Simulation summary

Al2TaC2 in No. 12 (atomic ordering with C2/m symmetry) was studied in RPA@r²SCAN, where its energy relative to the C2/c order equals 1.582 meV/atom.

Within PBEsol, PdPt3Ga8 in No. 221 is found to have a formation energy of -0.5 eV per atom.

cubic TlBr in No. 221 was studied in PET-MAD-S 1.6 (machine-learned potential), where its volume equals 32 Å³ per atom. Measurements on it find a volume of 31.52 Å³/atom (diffraction).

LiAcFeH6 in No. 156 (-1.5% [0001] uniaxial strain, lateral dimensions fixed) was studied in B3LYP, where its computed band gap equals 3.1 eV.

BaZn2Si in No. 160 was studied in r2SCAN, where its lattice constant a equals 4.247 Å, its lattice constant c equals 18.32 Å, its density equals 5.156 g/cm³, its mean distance to the nearest neighbour equals 2.750 Å and its shortest distance from Zn to another atom equals 2.517 Å.

Within vdW-DF-cx, Pb3SnSe4 in No. 12 is found to have a volume of 29 Å³ per atom.

C2H12Ga2N2 in No. 14 (external pressure of 1.5 GPa) was studied in rVV10 (remark: doubtful), where its electron effective mass equals 1.59 electron masses.

Within EAM (force field), PdCuAu6 in No. 139 is found to have a bulk modulus of 166 GPa.

Hf2Zr2S5Se3 in Pm (+3% shear strain between [100] and [010]) was studied in r²SCAN+D3(BJ), where its electron effective mass equals 0.48 electron masses.

SrLa2SnO6 in R3 (-1% biaxial strain in the (0001) plane) was studied in MACE-MPA-0 (machine-learned potential), where its energy relative to the unstrained cell equals 2.280 meV/atom and its mean in-plane stress, positive in tension equals -2.255 GPa.

Pb2Zn2Se3Te in No. 5 was studied in r2SCAN, where its computed smallest direct gap equals 1.558 eV.

ScSn2N3 in No. 164 was studied in PBEsol, where its bulk modulus equals 163 GPa.

IrF4 in No. 43 (+1% (100) biaxial strain) was studied in r2SCAN, where its lattice constant a equals 9.151 Å, its lattice constant b equals 9.830 Å, its lattice constant c equals 5.723 Å, its density equals 6.921 g/cm³, its mean distance to the nearest neighbour equals 1.927 Å and its shortest distance from Ir to its first shell of neighbours equals 1.873 Å. Measurements on IrF4 (Fdd2) find a = 9.25 Å (296 K, X-ray powder diffraction, on the paper's own axes).

Within r²SCAN+rVV10, Ag2WBr6 in No. 148 (-0.75% (0001) biaxial strain) is found to have a computed band gap of 0.0 eV.

scheelite-type BaWO4 (+2% (100) biaxial strain) was studied in r2SCAN, where its volume equals 17 Å³ per atom.

Within MS2, ZrWMn4 in No. 216 is found to have a volume of 13 Å³ per atom.

Within r2SCAN, MgTcF6 in R-3 (at 20 GPa) (remark: doubtful: two programs disagree under PBEsol) is found to have a volume of 10 Å³ per atom.

CrMo2C2 in No. 166 was studied in PBEsol, where its bulk modulus equals 285 GPa.

Zr3GeO8 in No. 121 was studied in HSE06, where its lattice constant a equals 5.003 Å, its lattice constant c equals 10.46 Å, its density equals 6.019 g/cm³, its mean distance to the nearest neighbour equals 1.940 Å, its shortest distance from Zr to its first shell of neighbours equals 2.042 Å and its longest distance from Zr to its first shell of neighbours equals 2.232 Å. Experiment gives it a = 5.005, c = 10.55 Å (neutron diffraction).

Within rev-vdW-DF2, Ba2CuO2Cl2 in No. 139 is found to have a formation energy of -2.3 eV per atom.

ReWCr10 in P-1 (+3% biaxial strain in the (001) plane, other dimensions held) was studied in PBEsol, where its density of states within about 0.4 eV of the Fermi level equals 0.952 states/eV per atom, its energy relative to the unstrained cell equals 41.87 meV/atom and its mean in-plane stress, positive in tension equals 17.47 GPa.

Ni9Cd3CN2 in No. 164 was studied in SevenNet-0 (machine-learned potential), where its lowest optical phonon at the zone centre (negative if imaginary) equals 58.44 cm⁻¹.

Fe5Ir in No. 65 was studied in N12, where its magnetic moment equals 2.1 μB per atom.

CoGaAl2 in No. 63 (-2% (010) biaxial strain) was studied in HSE06, where its density of states within about 0.2 eV of the Fermi level equals 0.208 states/eV per atom, its energy relative to the unstrained cell equals 6.522 meV/atom and its mean in-plane stress, positive in tension equals -4.066 GPa.

Fe3Co2 in No. 164 (-4.5% biaxial strain in (0001), no Poisson relaxation) was studied in PBEsol+DMFT, where its computed band gap equals 0.0 eV.

VNi in No. 221 was studied in r2SCAN, where its density equals 7.352 g/cm³, its mean distance to the nearest neighbour equals 2.524 Å, its lattice constant a equals 2.915 Å and its mean distance from the Ni site to its 8 nearest neighbours equals 2.524 Å.

V4CrMn in No. 123 was studied in MN12-SX, where its density of states within about 0.2 eV of the Fermi level equals 0.506 states/eV per atom.

Within TM, UPt in Cmcm (+3.6% biaxial strain in the (001) plane, other dimensions held) (remark: doubtful: a label or description may not fit the structure that was computed) is found to have a magnetic moment of 0.8 μB per atom. As measured, unstrained UPt (CrB type, Cmcm) has a saturation moment per atom of 0.113 μB.

Within PBEsol, Mo5Ge3 in No. 140 (-2.25% strain applied along the [110] axis) is found to have a volume of 15 Å³ per atom.

Sr5N2Se2 in No. 12 (+3% (001) biaxial strain) was studied in r2SCAN, where its computed smallest direct gap equals 1.179 eV.

Within HSE06, Cs2InBiI6 in No. 225 (-3% (111) biaxial strain) is found to have a computed band gap of 1.0 eV.

CoIr5Si3 in I-4m2 was studied in HSE06 (remark: doubtful), where its magnetic moment equals 0.2 μB per atom.